Computed values

Formula  Symmetry  System  Functional  Remark  Result  experiment
TiNiCo2  #123  under 2.5 GPa  PBEsol  -  density of states within about 0.2 eV of the Fermi energy 0.964 states/eV per atom; ⟨v_F⟩ 2.378 10⁵ m/s; electron spin polarization in an energy window around E_F -46.31 %; maximum local spin moment 0.846 μB; E_MAE (easy axis > 0) 0.022 meV/atom; magneto-crystalline anisotropy energy (MAE) per volume (positive values favour an easy axis) 0.324 MJ/m³  -
HTT La2NiO4  -  -  rMS-RPBEl  not the ground state  density of states within about 0.2 eV of the Fermi energy 0.156 states/eV per atom; electron spin polarization in an energy window around E_F -57.53 %; maximum local spin moment 1.606 μB  La2NiO4 (phase not stated): ordered moment = 1.68 μB (for Ni, neutron diffraction)
GaSbSe2Te  #156  -  r2SCAN+rVV10  -  density of states within about 0.2 eV of the Fermi energy 0.098 states/eV per atom  -
ordered ScSe0.2S0.8  #71  ε_[100] = -1.5%, uniaxial  r2SCAN-L  -  density of states within about 0.2 eV of the Fermi energy 0.582 states/eV per atom  -
FeCoSi  #156  biaxially strained by +2% in the (11-20) plane  WC  -  density of states within about 0.2 eV of the Fermi energy 0.648 states/eV per atom; electron spin polarization in an energy window around E_F -16.06 %; maximum local spin moment 2.599 μB  -
tantalum carbide (TaC)  #63  fixed TaB cell  AM05  -  density of states within about 0.2 eV of the Fermi energy 0.493 states/eV per atom; ⟨v_F⟩ 6.319 10⁵ m/s  -
TaMoRu3Co3  #115  shear strain of +1.5% between the [100] and [001] directions  LDA  -  density of states within about 0.2 eV of the Fermi energy 0.918 states/eV per atom; strain energy 1.886 meV/atom; shear stress σ_s 3.115 GPa  -
Au6AgAl2  #69  -  vdW-DF2  -  density of states within about 0.2 eV of the Fermi energy 0.254 states/eV per atom  -
VNi4Si5  P3m1  on the lattice of VPt4Si5  r2SCAN  -  density of states within about 0.2 eV of the Fermi energy 0.550 states/eV per atom  -
Ni3Cu2  R-3m  -  AM05  -  density of states within about 0.2 eV of the Fermi energy 1.160 states/eV per atom; electron spin polarization in an energy window around E_F -65.26 %; maximum local spin moment 0.606 μB  -
Zr3PdNiCuAl3  #174  -  PBEsol  -  density of states within about 0.2 eV of the Fermi energy 0.595 states/eV per atom; G_Hill 60.53 GPa; polycrystalline Young's modulus (Hill) 159.1 GPa; elastic modulus C11 215.5 GPa; elastic modulus C12 83.81 GPa; elastic modulus C13 127.0 GPa  -
PdPt4  #12  -  r2SCAN  -  density of states within about 0.2 eV of the Fermi energy 1.795 states/eV per atom  -
AuZnGa2  #63  -  LDA  -  density of states within about 0.2 eV of the Fermi energy 0.270 states/eV per atom  -
ordered CoSi0.5Ge0.5  #8  under uniaxial strain of +1.6% in the [001] direction, other dimensions fixed  PBEsol  -  density of states within about 0.2 eV of the Fermi energy 0.544 states/eV per atom; strain energy 3.429 meV/atom; uniaxial tensile stress (negative in compression) 5.633 GPa  -
ordered Ta0.6Nb0.4C  #71  -  r2SCAN  -  density of states within about 0.2 eV of the Fermi energy 0.319 states/eV per atom  -
yttrium hexaboride (YB6)  #221  ε_[111] = +1%, uniaxial  r2SCAN  -  density of states within about 0.2 eV of the Fermi energy 0.118 states/eV per atom; strain energy 0.322 meV/atom; uniaxial tensile stress (negative in compression) 1.099 GPa  -
CoAu2AgIn2  #160  -  BLYP  -  density of states within about 0.2 eV of the Fermi energy 0.931 states/eV per atom; electron spin polarization in an energy window around E_F -56.09 %; maximum local spin moment 1.804 μB  -
VFe2Ni5  I4/mmm  -  r2SCAN  doubtful  density of states within about 0.2 eV of the Fermi energy 0.550 states/eV per atom; electron spin polarization in an energy window around E_F -69.55 %; G_Hill 102.0 GPa; polycrystalline Young's modulus (Hill) 260.7 GPa; elastic modulus C11 380.3 GPa; elastic modulus C12 56.23 GPa  -
CaAuCd3  #107  -  LAK  -  density of states within about 0.2 eV of the Fermi energy 0.454 states/eV per atom  -
Hf2NbSe2Te4  P3m1  +4.5% biaxial strain in the (0001) plane  MN12-SX  -  density of states within about 0.2 eV of the Fermi energy 0.205 states/eV per atom  -
Sc3Co4Hg  R-3m  -  MS1  -  density of states within about 0.2 eV of the Fermi energy 0.528 states/eV per atom  -
strontium digallide (SrGa2)  #191  ε_[1-100] = +4.5%, uniaxial  PBEsol  -  density of states within about 0.2 eV of the Fermi energy 0.501 states/eV per atom; ⟨v_F⟩ 5.047 10⁵ m/s; uniaxial tensile stress (negative in compression) 4.450 GPa  -
Co2B  I4/mcm  +1% uniaxial strain along [110], other dimensions held  SOGGA11  -  density of states within about 0.2 eV of the Fermi energy 1.165 states/eV per atom; electron spin polarization in an energy window around E_F -52.43 %; maximum local spin moment 1.051 μB; strain energy 0.924 meV/atom; uniaxial tensile stress (negative in compression) 3.444 GPa  unstrained Co2B (tetragonal CuAl2-type, I4/mcm): ordered moment = 0.8 μB (for Co)
CaCoNiPb2  #131  -  HSE12  -  density of states within about 0.2 eV of the Fermi energy 0.375 states/eV per atom; electron spin polarization in an energy window around E_F -0.50 %; maximum local spin moment 1.979 μB  -
Ni5Ge  C2/m  -1% biaxial strain in the (100) plane  r2SCAN  -  density of states within about 0.2 eV of the Fermi energy 0.930 states/eV per atom; electron spin polarization in an energy window around E_F -53.49 %; maximum local spin moment 0.441 μB; strain energy 2.338 meV/atom; average of the two in-plane principal stresses (tension taken as positive) -3.634 GPa  -
chromium monosilicide (CrSi)  #19  -  r2SCAN  -  density of states within about 0.2 eV of the Fermi energy 0.970 states/eV per atom  -
HfTiGe  #129  fixed HfTiSi cell  HSE06  -  density of states within about 0.2 eV of the Fermi energy 0.524 states/eV per atom  -
Pd2B  #58  under uniaxial strain of -2.4% in the [010] direction, other dimensions fixed  AM05  -  density of states within about 0.2 eV of the Fermi energy 0.271 states/eV per atom  -
Sc3Mn2Pd  #123  -  r2SCAN  -  density of states within about 0.2 eV of the Fermi energy 0.937 states/eV per atom; electron spin polarization in an energy window around E_F -44.84 %; maximum local spin moment 3.062 μB  -
Y3Fe2B2N3  I4/mmm  spins alternating (101) planes  MS1  -  density of states within about 0.2 eV of the Fermi energy 0.433 states/eV per atom; maximum local spin moment 1.088 μB  -
Rh3Zn2As  #164  fixed Rh3Zn2Sb cell  WC  -  density of states within about 0.2 eV of the Fermi energy 0.383 states/eV per atom  -
BaSrMnVO6  #216  -  PBEsol  -  density of states within about 0.2 eV of the Fermi energy 0.231 states/eV per atom; electron spin polarization in an energy window around E_F -52.30 %; maximum local spin moment 2.060 μB  -